Simulation summary

VMoO5 [Pnma] | r2SCAN meta-GGA | atomic volume 13.2 Å3/atom [observed: VMoO5 (P4/n): volume 13.30 Å³/atom (diffraction)]
BaSb2(PO4)4 [R-3] | r²SCAN+rVV10 | atomic volume 12.6 Å3/atom